crystal  symmetry  case  theory  remark  result  experiment
K2PdCl4 (potassium chloropalladite)  No. 123  -  rev-vdW-DF2  -  volume 28.7 Å³/atom  volume 28.77 Å³/atom (diffraction)
gamma-zirconium monohydride  -  -  DFT (PBEsol)  -  theoretical band gap 0.00 eV  -
MgFe2O4 (magnesium ferrite)  No. 141  -2.4% uniaxial strain along [100], other dimensions held  HSE06 hybrid DFT  -  theoretical smallest direct gap 2.759 eV; largest spin moment on one atom 4.213 μB  MgFe2O4 (spinel, Fd-3m): ordered moment 3.89 μB (for Fe, Fe3+ on tetrahedral A site, 14 mol% Mg on A sites, neutron diffraction)
ReW  No. 65  at 16 GPa  DFT-LDA  -  volume 14.4 Å³/atom  -
Ga3AlN3P  P3m1  -  PET-MAD-S 1.6 (machine-learned potential)  -  volume 13.1 Å³/atom  -
SnSi3O8  Immm  +3% biaxial strain in the (010) plane  DFT (PBEsol)  -  lowest optical phonon at the zone centre (negative if imaginary) -236.2 cm⁻¹; mean electronic relative permittivity 3.899; long-wavelength refractive index (mean over directions) 1.975  -
K3P (tripotassium phosphide)  No. 194  -  DFT (PBEsol)  -  energy of formation -0.22 eV/atom  -
Ta  Im-3m  -  RPBE  -  volume 18.7 Å³/atom  volume 18.01 Å³/atom (diffraction)
Bi2In5Sb3  No. 160  -  DFT (PBE)  -  energy of formation -0.07 eV/atom  -
GeS  -  sheet  HSE06@PBE  -  ionization energy 4.93 eV  -
BaTiO3 (barium metatitanate)  No. 6  +1.5% biaxial strain in the (001) plane  DFT (PBE)  -  volume 13.4 Å³/atom  unstrained BaTiO3 (R3m): volume 12.84 Å³/atom (diffraction)
O9Pb3Sn2Zr  No. 99  -  AM05  -  theoretical smallest direct gap 2.600 eV  -
GaInO3  No. 155  -1.2% biaxial strain in the (0001) plane  DFT (PBE)  -  volume 11.5 Å³/atom  unstrained GaInO3 (P63/mmc): volume 11.42 Å³/atom (diffraction)
HfS2Se2Sn  No. 10  -  DFT-LDA  doubtful: it includes the strain energy of another functional's geometry  energy of formation -0.91 eV/atom  -
AgB2C2Na  No. 164  -  PET-OMat-S (machine-learned potential)  -  volume 9.9 Å³/atom  -
AlInSe3  No. 167  at 8 GPa  DFT (PBEsol)  doubtful: the gap is so narrow that the bands may be crossed or inverted  theoretical band gap 0.10 eV  -